alpha-sodium disulfide [P-62m, hexagonal] by GGA-PBE → theoretical direct gap Eg,dir 1.705 eV
Hf2Al3C4 [P63/mmc, hexagonal] by PET-MAD-S 1.6 (machine-learned potential) → formation energy from the elements -0.66 eV per atom
trigonal Te [P3221], -0.8% uniaxial strain along [11-20] by PBEsol+D3 → volume 31.0 Å^3/atom; vs measured: unstrained Te (P3121): volume 33.94 Å³/atom (diffraction)
Mo3InTe3 [P63/m] by GGA-PBE (remark: doubtful: it includes the strain energy of another functional's geometry) → formation energy from the elements -0.24 eV per atom
L10 NiFe [P4/mmm], +0.8% uniaxial strain along [001] by GGA-PBEsol (remark: without LO-TO splitting) → highest Γ-point phonon frequency 296 1/cm
cubic BaPbO3 [Pm-3m] by vdW-DF → volume 17.6 Å^3/atom; vs measured: BaPbO3 (C2/m): volume 15.47 Å³/atom (diffraction)
Mn3Co2Ni [P4/mmm], -1.6% biaxial strain in the (001) plane by PET-OMat-S (machine-learned potential) → volume 11.7 Å^3/atom
Ba2InNbO6 (barium indium niobate) [Amm2, orthorhombic] by SevenNet-0 (machine-learned potential) (remark: without LO-TO splitting) → highest Γ-point phonon frequency 709 1/cm
VWGe4 [Pmc21, orthorhombic] by PET-OMat-S (machine-learned potential) (remark: without LO-TO splitting) → highest Γ-point phonon frequency 323 1/cm
Ru2FeNi [C2/m, monoclinic], biaxial ε∥ = -1.2%, (001) plane by MACE-MPA-0 (machine-learned potential) → E(ε) − E(0) 3.980 meV atom⁻¹, mean in-plane stress σ∥ (positive = tensile) -4.244 GPa
Y2ScInN4 [Cm, monoclinic], biaxial ε∥ = -2%, (001) plane by GGA-PBEsol → volume 12.8 Å^3/atom
Hf2TiGeSi4 [Pm], +1.2% uniaxial strain along [010] by PET-OMat-S (machine-learned potential) → E(ε) − E(0) 0.853 meV atom⁻¹, uniaxial stress (+ tensile, − compressive) 1.359 GPa